Simulation summary

CsLi2AsS4 in I-42m by r2SCAN meta-GGA => volume 25.4 Å³ per atom
CoICl in #9 by r2SCAN+rVV10 => volume 29.9 Å³ per atom
Zr2Co2In intermetallic in #127 by r2SCAN meta-GGA => volume 17.4 Å³ per atom
Y2Fe2B2C in #12 by r2SCAN meta-GGA => volume 13.3 Å³ per atom
YB3C in P4/mbm by r2SCAN meta-GGA => volume 9.5 Å³ per atom
Ba2AuTl intermetallic in #63 by r2SCAN meta-GGA => volume 35.1 Å³ per atom
Pb3ZrTi2O9 (lead zirconium titanium oxide) in #25 by r2SCAN meta-GGA => volume 13.6 Å³ per atom
Cs2SrVI6 (cesium strontium vanadium iodide) in #14 by DFT (PBE) => volume 44.9 Å³ per atom
Ba2PbTiO6 (barium lead titanium oxide) in #38 by HSE06 hybrid DFT => volume 14.5 Å³ per atom
Pt3Sb (platinum antimonide) in #139 by r2SCAN meta-GGA => volume 16.8 Å³ per atom
MnFeO3 in Pnma by r2SCAN meta-GGA => volume 11.1 Å³ per atom
BaFe2O4 in P6322 by r2SCAN meta-GGA => volume 16.1 Å³ per atom [measured: BaFe2O4 (Cmc21): volume 15.47 Å³/atom (diffraction)]
KErO2 (potassium erbium oxide) in #166 by r2SCAN meta-GGA => volume 15.5 Å³ per atom [measured: volume 15.78 Å³/atom (diffraction)]
KPdF3 (potassium palladium fluoride) in #140 by HSE06 hybrid DFT => volume 15.5 Å³ per atom
Cu3Au3Ge (copper gold germanide) in #166 by r2SCAN meta-GGA => volume 15.2 Å³ per atom
UIrGe2 (uranium iridium germanide) in #71 by DFT (PBE) => volume 19.2 Å³ per atom
CdZn4Te5 in I-4 by HSEsol => volume 29.1 Å³ per atom
V3CO3 in #221 by DFT (PBE) => volume 9.4 Å³ per atom
CsRb4F5 (cesium rubidium fluoride) in #166 by r2SCAN+rVV10 => volume 22.7 Å³ per atom
Na3(CO3)F in #24 by r2SCAN meta-GGA => volume 12.2 Å³ per atom
LiCuTiBr6 (lithium copper titanium bromide) in #1 by r2SCAN+rVV10 => volume 25.0 Å³ per atom
Ba3MgN (barium magnesium nitride) in #194 by r2SCAN+rVV10 => volume 38.4 Å³ per atom
Sr4CoO5 in Cmcm by r2SCAN meta-GGA => volume 15.9 Å³ per atom
Ac2CoAlO6 (actinium cobalt aluminum oxide) in #225 by r2SCAN meta-GGA => volume 11.5 Å³ per atom